PBEsol gives PbAl2TiO6 [I-42m, no. 121] a cell volume per atom of 10.1 Å^3/atom.
LDA gives AlCo [P4/nmm, no. 129] a density of states N(E) averaged over approximately EF ± 0.2 eV of 1.073 states/eV per atom, an average Fermi velocity of 2.106 10⁵ m/s, a spin polarization around the Fermi energy of -42.94 % and a max. atomic spin moment ms of 0.863 μ_B.
PBEsol predicts that Mn3Ni3Sn2 [Amm2, no. 38] (+2.4% biaxial strain in the (001) plane) has a net magnetic moment μ of 0.97 Bohr magnetons per atom. Measurements on unstrained Ni1.5Mn1.5Sn (alloy, Fm-3m) find a saturation moment per atom of 1 μB (3 K, SQUID M(H) extrapolated from 7 T to zero field).
LAK predicts that V2WC3 [P-62c, no. 190] has a cell volume per atom of 9.9 Å^3/atom.
PET-MAD-S 1.6 (machine-learned potential) gives alpha-molybdenum diboride [P6/mmm, no. 191] a cell volume per atom of 8.8 Å^3/atom. In experiments on it, the volume is 8.27 Å³/atom (diffraction).
PBE gives GeSi4 [C2/m, no. 12] (+3% uniaxial strain along [010]) a cell volume per atom of 21.4 Å^3/atom.
PBE gives L12 PdFe3 [Pm-3m] (no spin) (remark: doubtful) an energy relative to the ferromagnetically initialized state of 359.6 meV per Fe atom.
LAK predicts that BaSrZrNbO6 [F-43m, no. 216] has a density of states N(E) averaged over approximately EF ± 0.2 eV of 0.246 states/eV per atom.
GW (G0W0@PBE) predicts that CdI2-type magnesium bromide [P-3m1, no. 164] (+1% biaxial strain in the (0001) plane) has a theoretical bandgap of 6.26 eV. In experiments on unstrained MgBr2 (P-3m1), the band gap is 8.2 eV.
SevenNet-l3i5 (machine-learned potential) gives K5ClBr4 [I4/mmm, no. 139] a Hill shear modulus of 7.19 GPa, a Hill-averaged Young's modulus of 18.36 GPa, a single-crystal elastic constant C11 of 22.86 GPa, a single-crystal elastic constant C12 of 12.10 GPa, a single-crystal elastic constant C13 of 6.07 GPa and a single-crystal elastic constant C33 of 29.03 GPa.
PBE gives Pd3Co3GeSi2 [P-6, no. 174] a net magnetic moment μ of 0.24 Bohr magnetons per atom.
PBEsol predicts that WSn3O8 [Pmmm, no. 47] (-0.5% biaxial strain in the (100) plane) has a cell length a of 3.187 Å, a b of 6.721 Å, a unit-cell parameter c of 6.821 Å, a crystal density of 7.591 g/cm3, an average nearest-neighbor distance ⟨dNN⟩ of 2.032 Å and a min. W–1NN distance of 1.939 Å.
r2SCAN predicts that Hf8Al4CN3 [P-3m1, no. 164] has an enthalpy of formation of -1.12 eV atom⁻¹.
HSE06+D3(BJ)-ATM gives wurtzite germanium carbide a theoretical smallest direct gap of 3.781 eV.
SevenNet-0 (machine-learned potential) gives CsAg2In2As3 [P-4m2, no. 115] (+0.75% biaxial strain in the (001) plane) a cell volume per atom of 28.3 Å^3/atom.
PBEsol predicts that SnGe [F-43m] (remark: doubtful) has a density of states N(E) averaged over approximately EF ± 0.2 eV of 0.065 states/eV per atom.
LDA predicts that PtPdSe2S2 [P21, no. 4] (remark: doubtful: it relaxed to a cell whose proportions differ from the given one's by over 8%) has a theoretical bandgap of 0.00 eV.
GLLB-SC gives ZrSi5N8 [I-4, no. 82] a theoretical smallest direct gap of 5.336 eV.
PBE predicts that Rb2LiRhBr6 [P-3m1, no. 164] has an electron effective mass m* of 1.03 m_e.
r2SCAN+D3(BJ) gives In2SbAs [P-4m2, no. 115] a cell volume per atom of 31.3 Å^3/atom.
PBE+D3(BJ) gives AuBSe2 [P3m1, no. 156] a density of states N(E) averaged over approximately EF ± 0.2 eV of 0.259 states/eV per atom.
PBE+U predicts that Co2Mn2O7 [Fdd2, no. 43] has a net magnetic moment μ of 0.18 Bohr magnetons per atom.
PBEsol predicts that CuAlSSe [Cc, no. 9] has an enthalpy of formation of -0.72 eV atom⁻¹.
LDA gives WTi3O8 [C2/m, no. 12] (+1.5% biaxial strain in the (010) plane) a theoretical bandgap of 0.00 eV.